Calculated properties

formula  symmetry  case  method  remark  result  measured
Ba2InTe4  P21/m  Ba-site Y (YBa) (11-fold site), 1 of 8 replaced  TASK  doubtful: the cells may differ in a second way, such as a distortion that only some of them made, so their differences needn't come from the stated change  density of states within about 0.4 eV of the Fermi level 0.117 states/eV per atom  -
TaVPd6  P4/mmm  Mo substituting for V, 1 in 4  SOGGA  -  density of states within about 0.4 eV of the Fermi level 0.774 states/eV per atom; net spin moment of the cell 9.869 μB; largest spin moment on one atom 2.003 μB  -
scheelite-type lutetium phosphate  -  (001)-oriented surface, t_film = 8.2 Å  WC  -  ionization energy 7.17 eV  -
Pb6S5Te  P-3m1  -  r²SCAN  -  lattice constant a 4.293 Å; lattice constant c 21.00 Å  -
V5Ru6Si  Cmmm  (010)-oriented surface, t_film = 6.3 Å  HSE06  -  density of states within about 0.2 eV of the Fermi level 0.547 states/eV per atom  -
TaMn  -  (110)-cut slab, ~13 Å thick, outermost Mn replaced by Co  HSE12  -  density of states within about 0.2 eV of the Fermi level 0.203 states/eV per atom  -
ruthenium monoboride (RuB)  I41md  (100)-oriented surface, t_film = 8.5 Å  r²SCAN  -  mean distance to the nearest neighbour 2.087 Å; distance between the film's outermost nuclei 7.008 Å; shortest distance between two atoms 1.996 Å  -
V9Ir  C2/m  (010)-oriented surface, t_film = 8.4 Å  r2SCAN+rVV10  -  calculated band gap 0.00 eV  -
manganese(II) oxide (MnO)  R-3m  Mn-site Fe (FeMn), biaxial ε∥ = -3.6% on (0001), doping level 1/14  PBEsol  -  lattice constant a 3.033 Å; lattice constant c 7.570 Å; mean distance from the doped site to its 6 nearest neighbours 2.137 Å; change in volume per atom -0.366 %  -
SrZrPt2  P4/mmm  (110)-oriented surface, t_film = 4.8 Å  rMS-RPBEl  -  calculated band gap 0.00 eV  -
Nb3MoWAl  Cm  -  PBEsol  -  density of states within about 0.4 eV of the Fermi level 0.859 states/eV per atom; energy of mixing from Mo4WAl and Nb4WAl in the C2/m structure 4.956 meV/atom  -
Mg7ReC12  C2/m  small pair separation  r²SCAN  -  interaction energy of the pair (negative for attraction) -0.594 eV  -
LaPdAgSn2  P4/nmm  neutral missing Pd atom (VPd), 30-atom simulation cell  PBEsol  -  density of states within about 0.4 eV of the Fermi level 0.456 states/eV per atom  -
HfTi4Te10  P-3m1  S substituting for Te (site 5 of 5), 1 in 30  r2SCAN+D3(BJ)  -  substitution energy -0.98 eV  -
LaAg4Zn8  C2/m  neutral missing Ag atom (VAg) (site 1 of 2), 26-atom simulation cell  BEEF-vdW  -  density of states within about 0.4 eV of the Fermi level 0.483 states/eV per atom  -
ZrPdAg  P4/nmm  Zr-site vanadium, 1 of 8 replaced  HSE06  -  density of states within about 0.4 eV of the Fermi level 0.391 states/eV per atom  -
HfTa2Nb2C5  R-3m  Ta-site Zr (ZrTa), 1 of 8 replaced  r²SCAN  -  substitution energy -0.80 eV  -
Rh8Sn  I4/mmm  (110)-oriented surface, t_film = 11.5 Å  r²SCAN  -  surface energy 2.50 J/m2  -
EuSnF7  P21  (001)-oriented surface, t_film = 8.1 Å  PBEsol+SOC  -  surface energy 0.50 J/m2  -
Co2Ag3Cu  P3m1  (11-20)-oriented surface, t_film = 5.4 Å  r²SCAN  -  density of states within about 0.2 eV of the Fermi level 0.431 states/eV per atom; spin polarisation near the Fermi level -31.86 %; largest spin moment on one atom 2.088 μB  -
BaSr2CaSe4  P2/m  Te substituting for Se (next to 2 Ba, 1 Ca and 3 Sr), 1 in 16  HSE06  -  calculated widest gap near the Fermi level 2.847 eV; calculated gap between filled and empty levels 2.847 eV  -
nickel diselenide (NiSe2)  -  neutral antisite Ni on the Se sublattice (NiSe) in a sheet, in the selenium-rich limit, using a cell of 36 atoms  HSE06  -  defect formation energy 2.45 eV  -
CrB-type YGe  Cmcm  (110) surface, 11.8 Å film  HSE12s+SOC  doubtful: it includes the strain energy of another functional's geometry  surface energy 1.62 J/m2  -
CaIrO3-type magnesium metagermanate  -  Ge-site Fe (FeGe), 1 of 6 replaced  r²SCAN  -  calculated widest gap near the Fermi level 1.200 eV; calculated gap between filled and empty levels 0.053 eV  undoped MgGeO3 (Pbca): optical gap = 5.68 eV (polycrystal, 295 K, diffuse reflectance)